Computed values

DFT (PBE) run on ZrSe2 (Pca2_1), (100) face, 13.3 Å film finished: VBM depth below vacuum = 4.1 eV [experimental value: ZrSe2 (P-3m1): ionisation energy = 6.12 eV (single crystal, (001) face, photoemission)]
DFT (PBEsol) run on MgZrSb2 (R-3m), (11-20) face, 4.0 Å film finished: VBM depth below vacuum = 5.1 eV
DFT (PBEsol) run on wurtzite CuH, (10-10) face, 7.3 Å film finished: VBM depth below vacuum = 4.4 eV
PBE+D3(BJ) run on Tl2O (R-3m), sheet, 1 layer finished: VBM depth below vacuum = 4.7 eV